Ga2B4As3Sb3 [P3m1, #156] by GGA-PBEsol → cell volume per atom 18.6 Å³ per atom
27R-SiC, uniaxial [1-100] strain of +1.5% by MEAM (force field) → cell volume per atom 10.4 Å³ per atom [observed: unstrained SiC (27-layer polytype, R3m): volume = 10.34 Å³/atom (diffraction)]
Mg2SiO4 [Cmc21], at 15 GPa by HSE → cell volume per atom 8.1 Å³ per atom [observed: Mg2SiO4 (Pnma) at ambient pressure: volume = 10.37 Å³/atom (diffraction)]
lead cadmium iodide (Pb2CdI6) [P-31m, #162], -1.5% isotropic strain within the (0001) plane by r2SCAN+D3(BJ) → cell volume per atom 40.4 Å³ per atom
FeCo3Cu2 intermetallic [P2/m, #10] by GGA-PBEsol → cell volume per atom 10.8 Å³ per atom
BaFeZnF6 [P312] by HSE → cell volume per atom 16.0 Å³ per atom
cubic CaSiO3 perovskite [Pm-3m, #221] by MS-PBEl → cell volume per atom 9.4 Å³ per atom [observed: CaSiO3 (P-1): volume = 13.36 Å³/atom (diffraction)]
copper silver germanide (Cu4Ag4Ge) [I4/mmm, #139] by r²SCAN → cell volume per atom 14.7 Å³ per atom
ZrS [P4/nmm], -1.6% biaxial strain in the (110) plane by rev-vdW-DF2 → cell volume per atom 17.4 Å³ per atom [observed: unstrained ZrS (P4/nmm): volume = 19.88 Å³/atom (diffraction)]
antimonselite (Sb2Se3) by r2SCAN+D3(BJ) → cell volume per atom 27.7 Å³ per atom [observed: volume = 27.09 Å³/atom (diffraction)]
ordered Ge1.5Si1.5C [Pmm2, #25], pressure: 6 GPa by N12 → cell volume per atom 14.7 Å³ per atom
Y2Si2O7 [P21/m] by MACE-MPA-0 (machine-learned potential) → cell volume per atom 13.3 Å³ per atom [observed: volume = 12.79 Å³/atom (diffraction)]